compound  space group  system  functional  magnetization M [μB per atom]  lab value
L12 FePd$_{3}$  Pm$\bar{3}$m, #221  biaxially strained by +3% in the (110) plane  r2SCAN  1.1  unstrained FePd3 (Cu3Au type, Pm-3m): saturation moment per atom 1.1 μB (atomically ordered, low temperature)
CrIn2SbO8  Cmmm  on the lattice of MoIn2SbO8  r2SCAN-L  0.1  -
Co4Ni  Immm  +2.4% biaxial strain in the (100) plane  PBEsol  1.5  -
orthorhombic RuPtO$_{4}$  Cmmm, #65  -  optB86b-vdW  0.1  -
cubic Co$_{7}$Al  Fm$\bar{3}$m, #225  under uniaxial strain of +1.5% in the [001] direction  OFR2  1.3  -
rhombohedral NiPt  R$\bar{3}$m, #166  constrained to the RuPt lattice  PBEsol  0.5  unstrained Ni0.5Pt0.5 (alloy, Fm-3m): saturation moment per atom 0.22 μB (average moment per atom)
trigonal CoPdNi$_{4}$  P3m1, #156  -  PBEsol+SOC  0.7  -
Sr2Cr3As2O2  I-4m2  -3% biaxial strain in the (001) plane, other dimensions held  PBEsol  0.4  -